We ran the learned potential PET-MAD, at its own relaxed structure and not DFT's on Ge2 Mo1 N4 [P6_3/mmc] and found that its volume after relaxation with a machine learning potential is 11.42 Å³ per atom, its formation energy from a machine learning potential at its own optimized geometries is -0.332 eV per atom and its formation energy with respect to competing phases, with relaxations and energies from the same ML interatomic potential is -50 meV atom⁻¹.
When Al1 Au3 [Cmcm] is calculated with the learned potential PET-MAD, at its own relaxed structure and not DFT's, the volume after relaxation with a machine learning potential is 17.23 Å³ per atom, the formation energy from a machine learning potential at its own optimized geometries is -0.223 eV per atom and the formation energy with respect to competing phases, with relaxations and energies from the same ML interatomic potential is 18 meV atom⁻¹.
When P2 Ru2 Se1 [P6_3/mmc] is calculated with the learned potential PET-MAD, at its own relaxed structure and not DFT's, the volume after relaxation with a machine learning potential is 16.01 Å³ per atom, the formation energy from a machine learning potential at its own optimized geometries is -0.418 eV per atom and the formation energy with respect to competing phases, with relaxations and energies from the same ML interatomic potential is 235 meV atom⁻¹.
We ran the learned potential PET-MAD, at its own relaxed structure and not DFT's on O3 Ta1 Ti1 [P2_1/m] and found that its volume after relaxation with a machine learning potential is 11.38 Å³ per atom, its formation energy from a machine learning potential at its own optimized geometries is -2.856 eV per atom and its formation energy with respect to competing phases, with relaxations and energies from the same ML interatomic potential is 63 meV atom⁻¹.
We ran the learned potential PET-MAD, at its own relaxed structure and not DFT's on Ba2 Ge1 O6 Sn1 [P-1] and found that its volume after relaxation with a machine learning potential is 17.54 Å³ per atom, its formation energy from a machine learning potential at its own optimized geometries is -2.411 eV per atom and its formation energy with respect to competing phases, with relaxations and energies from the same ML interatomic potential is 85 meV atom⁻¹.
We ran the learned potential PET-MAD, at its own relaxed structure and not DFT's on Mo2 O6 Sr1 [P-1] and found that its volume after relaxation with a machine learning potential is 14.33 Å³ per atom, its formation energy from a machine learning potential at its own optimized geometries is -2.428 eV per atom and its formation energy with respect to competing phases, with relaxations and energies from the same ML interatomic potential is 124 meV atom⁻¹.
We ran the learned potential PET-MAD, at its own relaxed structure and not DFT's on Au1 Si1 [Cmcm] and found that its volume after relaxation with a machine learning potential is 18.21 Å³ per atom, its formation energy from a machine learning potential at its own optimized geometries is 0.226 eV per atom and its formation energy with respect to competing phases, with relaxations and energies from the same ML interatomic potential is 228 meV atom⁻¹.
When Ag1 Ba1 O3 Zn1 [Cc] is calculated with the learned potential PET-MAD, at its own relaxed structure and not DFT's, the volume after relaxation with a machine learning potential is 16.22 Å³ per atom, the formation energy from a machine learning potential at its own optimized geometries is -1.393 eV per atom and the formation energy with respect to competing phases, with relaxations and energies from the same ML interatomic potential is 253 meV atom⁻¹.
When F1 Rh1 Se3 Sr2 [C2/m] is calculated with the learned potential PET-MAD, at its own relaxed structure and not DFT's, the volume after relaxation with a machine learning potential is 22.87 Å³ per atom, the formation energy from a machine learning potential at its own optimized geometries is -1.730 eV per atom and the formation energy with respect to competing phases, with relaxations and energies from the same ML interatomic potential is 394 meV atom⁻¹.
Experimentally, Y2O3 (Ia-3) has a volume of 14.90 Å³/atom (295 K, diffraction) and a formation enthalpy of -1906 kJ/mol (298 K). When B-type yttrium oxide is calculated with the learned potential PET-MAD, at its own relaxed structure and not DFT's, the volume after relaxation with a machine learning potential is 13.77 Å³ per atom, the formation energy from a machine learning potential at its own optimized geometries is -3.857 eV per atom and the formation energy with respect to competing phases, with relaxations and energies from the same ML interatomic potential is 37 meV atom⁻¹.
We ran the learned potential PET-MAD, at its own relaxed structure and not DFT's on Mg9N2Te6 [I41/amd] and found that its volume after relaxation with a machine learning potential is 26.69 Å³ per atom, its formation energy from a machine learning potential at its own optimized geometries is -0.892 eV per atom and its formation energy with respect to competing phases, with relaxations and energies from the same ML interatomic potential is 145 meV atom⁻¹.
We ran the learned potential PET-MAD, at its own relaxed structure and not DFT's on YIrB [P21/m] and found that its volume after relaxation with a machine learning potential is 15.90 Å³ per atom, its formation energy from a machine learning potential at its own optimized geometries is -0.735 eV per atom and its formation energy with respect to competing phases, with relaxations and energies from the same ML interatomic potential is 88 meV atom⁻¹.
In the lab, Zn3Sb2 (phase not stated) shows a formation enthalpy of -30.5 kJ/mol (298 K). We ran the learned potential PET-MAD, at its own relaxed structure and not DFT's on Zn3Sb2 (trizinc diantimonide) [P2/m] and found that its volume after relaxation with a machine learning potential is 24.88 Å³ per atom, its formation energy from a machine learning potential at its own optimized geometries is -0.035 eV per atom and its formation energy with respect to competing phases, with relaxations and energies from the same ML interatomic potential is 33 meV atom⁻¹.
We ran the learned potential PET-MAD, at its own relaxed structure and not DFT's on Li7O3 [Immm] and found that its volume after relaxation with a machine learning potential is 11.09 Å³ per atom, its formation energy from a machine learning potential at its own optimized geometries is -1.584 eV per atom and its formation energy with respect to competing phases, with relaxations and energies from the same ML interatomic potential is 213 meV atom⁻¹.
In the lab, Ga (Cmcm) shows a volume of 18.63 Å³/atom (220 K, diffraction). We ran the learned potential PET-MAD, at its own relaxed structure and not DFT's on Ga [Imma] and found that its volume after relaxation with a machine learning potential is 20.90 Å³ per atom, its formation energy from a machine learning potential at its own optimized geometries is 0.073 eV per atom and its formation energy with respect to competing phases, with relaxations and energies from the same ML interatomic potential is 73 meV atom⁻¹.
When Ni1 Zn3 [Fm-3m] is calculated with the learned potential PET-OMATPES, at its own relaxed structure and not DFT's, the volume after relaxation with a machine learning potential is 12.60 Å³ per atom, the formation energy from a machine learning potential at its own optimized geometries is -0.136 eV per atom and the formation energy with respect to competing phases, with relaxations and energies from the same ML interatomic potential is 63 meV atom⁻¹.